Calculated properties

crystal, symmetry, system, functional, V/N [Å³ per atom], expt.
1T-TiS2, -, -1% uniaxial strain along [0001], r²SCAN+D3(BJ), 18.8, unstrained TiS2 (P-3m1): volume = 18.96 Å³/atom (diffraction)
Hf2SiPTe2, P-4m2, -, rVV10, 23.1, -